crystal; symmetry; functional; E_form [eV per atom]; observed
Zn3AsTe2; P63mc; r2SCAN+rVV10; -0.30; -
Ta7W; Im-3m; r2SCAN+rVV10; -0.01; -
SrCaPd; Pnma; r2SCAN; -0.49; -
NbMnSi; Pnma; r2SCAN; -0.61; -
LiZrTiTaC2S2; R-3m; r2SCAN; -1.29; -
Bi2Te3O12; C2/c; r2SCAN; -1.12; -
La2YThN4; R-3m; r2SCAN; -1.70; -
ordered Ba0.5Sr0.5ZrNbGeO; P4/nmm; r2SCAN; -1.54; -
BaPt12; I4/mmm; r2SCAN; -0.14; -
La6Ti5TcSb5AsO36; C2; r2SCAN; -2.74; -
diindium triselenide; Cmc21; r2SCAN+rVV10; -0.68; In2Se3 (phase not stated): formation enthalpy -345.6 kJ/mol (298 K)
Co4Ni5Al; Cmmm; r2SCAN; -0.15; -
ordered Ga0.5Al0.5GeTe0.25Se0.75; R3m; r2SCAN; -0.47; -
layered LCO; R-3m; r2SCAN; -1.75; formation enthalpy -679.6 kJ/mol (powder, 300 K)
Cu23O12; P-3m1; r2SCAN; -0.48; -
Cu2SiO3; P-42m; HSE06; -1.65; -
Li3Zn4In2AlS10; P1; r2SCAN+rVV10; -1.10; -
LaCo2Ga5; P4/mmm; r2SCAN; -0.33; -
K2MgHfS4; I-42m; r2SCAN+rVV10; -1.64; -
ordered Ga0.25Al0.75As; P63mc; HSE06; -0.56; -
Cu3Sc2AlO6; P-3m1; r2SCAN; -2.42; -
Mg8ScZr7N16; P-42m; r2SCAN; -1.56; -
HfZr3N; Pmn21; r2SCAN; -0.82; -
Mg6NiFeO8; P4/mmm; r2SCAN+U; -2.62; -